Calculated properties

| Compound | Symmetry | Case | Functional | Remark | Result | observed |
|---|---|---|---|---|---|---|
| LaS₂Sc | No. 166 | - | SevenNet-l3i5 (machine-learned potential) | - | Hill-averaged shear modulus GH 36.56 GPa; Young's modulus (Voigt–Reuss–Hill average) 97.44 GPa; elastic stiffness coefficient c11 135.5 GPa; elastic stiffness coefficient c12 63.48 GPa; elastic stiffness coefficient c13 86.75 GPa; elastic stiffness coefficient c33 132.1 GPa | - |
| Br₂GdI | No. 63 | - | DFT (r2SCAN) | - | formation energy -2.07 eV/atom | - |
| BiNiY | No. 194 | - | TPSS | doubtful: the k-mesh, or the interpolation on it, may be too coarse | average DOS within approximately ±0.2 eV of the Fermi level 0.436 states/eV per atom | - |
| skippenite (Bi₂Se₂Te) | - | shear strain of +1.2% between the [11̄00] and [112̄0] directions | GFN1-xTB (tight binding) | - | strain energy per atom 0.224 meV/atom; shear stress 0.220 GPa | - |
| As₄Ba₃Be₂ | No. 12 | - | PET-MAD-S 1.6 (machine-learned potential) | - | bulk modulus K 41 GPa | - |
| ScAl3N4 | Amm2 | +1% biaxial strain in the (010) plane | DFT-PBEsol | - | volume 11.6 Å³/atom | - |
| S₂Se₄Zr₃ | No. 156 | - | r²SCAN+rVV10 | without LO-TO splitting | highest Γ-point phonon frequency 323 cm⁻¹ | - |
| Ba₂H₃In₃Sn₃Sr | No. 146 | - | PET-OMat-S (machine-learned potential) | - | formation energy -0.43 eV/atom | - |
| Hf₂NbSe₆ | No. 148 | - | r²SCAN+D3(BJ) | - | lowest zone-center optical phonon frequency (negative if imaginary) 67.70 cm⁻¹ | - |
| Ag₂BaSi₂ | No. 139 | under biaxial strain of -1% in the (110) plane | DFT-PBEsol | - | average DOS within approximately ±0.2 eV of the Fermi level 0.366 states/eV per atom; strain energy per atom 1.735 meV/atom; mean in-plane stress (negative in compression) -1.410 GPa | - |
| AuNb | No. 123 | - | DFT (r2SCAN) | - | lowest zone-center optical phonon frequency (negative if imaginary) 128.9 cm⁻¹ | - |
| C₂SiTi | No. 160 | at 1.5 gigapascals | hybrid DFT (HSE06) | - | calculated band gap 2.09 eV | - |
| GaS (gallium(II) sulfide) | No. 58 | ε_[100] = -1%, uniaxial | DFT (r2SCAN) | - | static k value 10.2 | unstrained GaS (P63/mmc): static permittivity = 8.63 (average over crystal directions) |
| B₂Ba₂CaS₂Se₄ | No. 2 | - | DFT (r2SCAN) | - | mh* (harmonic average over directions) 0.657 mₑ; highest zone-center phonon frequency of the computed cell 826.1 cm⁻¹; ΔE_mix vs. C2/m Ba₂CaB₂S₆ and C2/m Ba₂CaB₂Se₆ 0.775 meV/atom | - |
| N₃Ta₂Zr | No. 194 | lattice fixed to that of Ta₂NbN₃ | hybrid DFT (HSE06) | - | calculated band gap 0.00 eV | - |
| BaMnP₂Rh | No. 119 | - | MS-B86bl | - | calculated band gap 0.00 eV | - |
| La3In2 | Immm | - | mBEEF | - | average DOS within approximately ±0.4 eV of the Fermi level 0.872 states/eV per atom | - |
| cubic lanthanum ferrite | No. 221 | - | MS-PBEl | - | magnetic moment 0.71 μ_B/atom | LaFeO3 (orthorhombic perovskite, Pnma): saturation moment per atom = 0.0088 μB (single crystal, in a saturating field, weak ferromagnetic moment of canted antiferromagnet) |
| FeMnO₃ | No. 146 | - | DFT-PBEsol | without LO-TO splitting | highest Γ-point phonon frequency 562 cm⁻¹ | - |
| ordered Ca₂NCl₀.₅I₀.₅ | No. 166 | under biaxial strain of +2.4% in the (112̄0) plane | DFT (r2SCAN) | - | strain energy per atom 9.083 meV/atom; mean in-plane stress (negative in compression) 2.784 GPa | - |
| ordered Cd₀.₂₅Hg₀.₇₅F₂ | No. 6 | - | hybrid DFT (HSE06) | doubtful: it includes the strain energy of another functional's geometry | ΔE_mix vs. Pnma HgF₂ and Pnma CdF₂ 0.971 meV/atom | - |
| Ag₂HfLiNaS₄ | No. 111 | - | hybrid DFT (HSE06) | - | calculated band gap 2.79 eV | - |
| Ta₅V | No. 123 | ε_[110] = +3%, uniaxial | r²SCAN+D3(BJ)-ATM | - | calculated band gap 0.00 eV | - |
| CaLaPdAg | Amm2 | - | HSEsol | - | average DOS within approximately ±0.2 eV of the Fermi level 0.563 states/eV per atom; average band velocity magnitude at EF 4.575 10⁵ m/s | - |